Computed values

When CrAs (zincblende, F-43m) is measured, the saturation moment per atom is 1.5 μB (film, 300 K, epitaxial on GaAs(001), field in plane, SQUID magnetometry).
Q: What does rVV10 give for CrAs (space group Pnma) (remark: in its own antiferromagnetic order)?
A: The magnetization M is 0.00 μB per atom.

Experiment gives TaAl3 (I4/mmm) a formation enthalpy of -95.3 kJ/mol, or -0.247 eV/atom (298 K, Knudsen effusion mass spectrometry).
Task: estimate the optB86b-vdW result for D022 tantalum trialuminide (space group I4/mmm).
Answer: enthalpy of formation -0.32 eV atom⁻¹

In the lab, TlAsS2 (P21/c) shows a volume of 25.86 Å³/atom (diffraction).
Q: What does B3LYP give for lorándite TlAsS<sub>2</sub> (remark: it relaxed far from the starting structure)?
A: The average volume per atom is 33.6 Å³/atom.

Experimentally, Al (Fm-3m) has a shear modulus of 26 GPa (typical value), a Young's modulus of 70 GPa (bulk), a Poisson's ratio of 0.33 (fcc), a C11 of 108 GPa (fcc) and a C12 of 60.41 GPa (single crystal, 300 K).
Q: What does PBEsol give for aluminium?
A: The polycrystalline shear modulus G is 33.1 GPa, the polycrystalline elastic modulus E is 87.7 GPa, the effective isotropic Poisson ratio is 0.324, the elastic constant C<sub>11</sub> is 121 GPa, the elastic constant C<sub>12</sub> is 64.5 GPa and the elastic constant C<sub>13</sub> is 64.5 GPa.

Task: estimate the HSE06+D3 result for palmierite-type barium orthovanadate (remark: the highest polar mode's).
Answer: transverse optical phonon frequency at the Γ point 911 cm⁻¹

Experimentally, BP (F-43m) has a C44 of 190 GPa (single crystal, picosecond interferometry at room temperature).
Task: estimate the optB88-vdW result for cubic boron monophosphide.
Answer: elastic constant C<sub>33</sub> 339 GPa, elastic constant C<sub>44</sub> 185 GPa and elastic constant C<sub>66</sub> 185 GPa

Experiment gives AlH3 (R-3c) a = 4.449, c = 11.804 Å (α).
Task: estimate the r2SCAN result for α-alane (aluminium hydride).
Answer: lattice parameter a 4.432 Å and c-axis lattice parameter 11.757 Å

In the lab, RuP2 (Pnnm) shows a volume of 14.42 Å³/atom (diffraction).
Q: What does HSE06 give for marcasite-type ruthenium diphosphide (space group Pnnm)?
A: The average volume per atom is 14.3 Å³/atom.

When MoSe2 (P63/mmc) is measured, a = 3.289, c = 12.92 Å (2H, powder X-ray diffraction).
Q: What does LDA give for 2H-molybdenum(IV) selenide (space group P6<sub>3</sub>/mmc)?
A: The lattice parameter a is 3.248 Å and the c-axis lattice parameter is 12.741 Å.

Task: estimate the PBEsol result for HfAg (space group P4/nmm).
Answer: enthalpy of formation -0.15 eV atom⁻¹

Task: estimate the r2SCAN result for LaAu<sub>2</sub>Ge<sub>2</sub> (space group I4/mmm).
Answer: E<sub>coh</sub> 4.34 eV atom⁻¹

Measurements on Tm2S3 (cubic) find a band gap of 2.43 eV.
Q: What does LC-ωPBE give for thulium sesquisulfide (space group Ia-3) (structure relaxed at the r²SCAN level) (remark: 4f levels left out)?
A: The calculated E<sub>gap</sub> is 8.10 eV.

Q: What does revPBE+D3 give for BaV<sub>2</sub>O<sub>5</sub>(SeO<sub>3</sub>) (space group Pnma)?
A: The enthalpy of formation is -2.05 eV atom⁻¹.

In experiments on BaY2ZnO5 (Pnma), the volume is 13.81 Å³/atom (diffraction).
Task: estimate the r²SCAN+rVV10 result for BaY<sub>2</sub>ZnO<sub>5</sub> (space group Pnma).
Answer: average volume per atom 13.7 Å³/atom

Experiment gives TiOCl (Pmmn) a bulk modulus of 31 GPa (orthorhombic layered oxyhalide, ambient-pressure phase, 300 K, synchrotron x-ray powder diffraction).
Q: What does vdW-DF3-opt2 give for titanium(III) oxide chloride (space group Pmmn)?
A: The bulk modulus is 43 GPa.

When Pd (Fm-3m) is measured, a = 3.89 Å (fcc).
Task: estimate the AM05 result for palladium.
Answer: lattice parameter a 3.871 Å